r2SCAN meta-GGA run on Ba2Sb2O7 in Imma, on the lattice of Sr2Sb2O7 finished: softest optical mode frequency at q = 0 (negative if unstable) = 54.23 cm-1
GGA-PBEsol run on gallium(III) antimonide in P4₂/mnm, #136 (remark: doubtful: the gap is so narrow that the bands may be crossed or inverted) finished: calculated E_gap = 0.1 eV; vs lab value: GaSb (ZnS type, F-43m): band gap = 0.7 eV (298 K)
r2SCAN meta-GGA run on Ti₄Cr₄C₃N in I4mm, #107 finished: density of states within about 0.4 eV of the Fermi energy = 0.386 states/eV per atom
r2SCAN meta-GGA run on Cs₂MgZnSTe₂ in Cm, #8 (remark: doubtful) finished: average electron effective mass = 0.40 m_e
GGA-PBEsol run on hexagonal diamond elemental tin in P6₃/mmc, #194, -0.5% biaxial strain in the (0001) plane finished: mean atomic volume = 34 Å^3/atom; vs lab value: unstrained Sn (I41/amd): volume = 27.05 Å³/atom (diffraction)
optPBE-vdW run on Mg2NiPd in Fm-3m, on the lattice of Mg2NiCu finished: net spin moment = 0.0 Bohr magnetons per atom
GGA-PBEsol run on AgZnSO₄F in C2/c, #15 finished: average electron effective mass = 0.44 m_e
PET-OMat-S (machine-learned potential) run on Ga3AlAsSb3 in Pmm2 finished: isotropic shear modulus μ (Hill approximation) = 30.52 GPa, VRH Young's modulus = 75.75 GPa, Poisson's ratio νH in the Hill approximation = 0.241, empirically estimated Vickers hardness = 4.609 GPa, aggregate compressional wave velocity VP = 4.247 km/s, isotropic aggregate VS = 2.482 km/s